First-principles data

crystal & symmetry & case & measured & theory & remark & result \\
\hline
HfV5CN5 & P3m1 & -1.2% (0001) biaxial strain & - & r2SCAN & - & DOS near E_F (about ±0.4 eV) 0.608 states/eV per atom; total energy per atom referenced to zero strain 4.024 meV/atom; average in-plane normal stress (+ tensile, − compressive) -6.004 GPa \\
ZrGeO4 & P4/nbm & - & - & PBE & - & arithmetic mean of the Voigt and Reuss shear moduli 73.76 GPa; Young's modulus E in the Hill approximation 198.5 GPa; Poisson's ratio (Voigt–Reuss–Hill average) 0.346; v_L (polycrystal) 7.254 km/s; S-wave velocity of the polycrystalline material 3.521 km/s \\
LaTaO4 & P2/c & uniaxially strained by +1% along [001], zero transverse strain & unstrained LaTaO4 (P21/c): highest zone-centre phonon 832 cm⁻¹ (polycrystal, 97.5% dense, infrared reflectivity fit) & r2SCAN & without LO-TO splitting & highest phonon wavenumber at q = 0 (without LO–TO splitting) 789 cm-1 \\
orthorhombic Mo2C & - & uniaxially strained by +3% along [100], zero transverse strain & - & PET-MAD-S 1.6 (machine-learned potential) & - & total energy per atom referenced to zero strain 12.87 meV/atom; stress along the uniaxial loading direction (positive for tension) 10.80 GPa \\
CuCrS2 & R3m & +2% (0001) biaxial strain & - & MACE-MPA-0 (machine-learned potential) & - & total energy per atom referenced to zero strain 6.677 meV/atom; average in-plane normal stress (+ tensile, − compressive) 3.171 GPa \\
SnSi2 & I-4m2 & biaxially strained by +1.6% in the (110) plane, cell otherwise fixed & - & r2SCAN & - & average nearest-neighbor distance 2.520 angstrom; shortest Sn–neighbor distance in the first coordination shell 2.595 angstrom; longest Sn bond length in the first coordination shell 2.604 angstrom \\
Fe3Co4Pd5 & Pmmm & - & - & PBE & - & density ρ 9.797 g cm⁻³; average nearest-neighbor distance 2.607 angstrom; unit-cell parameter a 3.740 angstrom; cell length b 3.782 angstrom; c-axis lattice parameter 11.21 angstrom; average Pd-site bond length (12 nearest neighbors) 2.665 angstrom \\
Sc4InAl2N7 & R3m & - & - & PET-OMat-S (machine-learned potential) & - & average volume per atom 10.9 Å^3/atom \\
GeSiO4 & Cmmm & +1.6% uniaxial strain along [100], other dimensions held & - & rigid-ion Morse (force field) & - & total energy per atom referenced to zero strain 3.115 meV/atom; stress along the uniaxial loading direction (positive for tension) 6.836 GPa \\
InB5N6 & P-6m2 & - & - & r²SCAN+D3(BJ) & - & average volume per atom 11.2 Å^3/atom \\
Y6ScGaN8 & C2/m & - & - & r²SCAN+rVV10 & - & calculated E_g^dir 1.006 eV \\
CdZnO2 & P-6m2 & - & - & MACE-MPA-0 (machine-learned potential) & - & arithmetic mean of the Voigt and Reuss shear moduli 21.88 GPa; Young's modulus E in the Hill approximation 61.77 GPa; second-order elastic constant C11 141.6 GPa; second-order elastic constant C12 123.9 GPa; second-order elastic constant C13 93.31 GPa; second-order elastic constant C33 150.0 GPa \\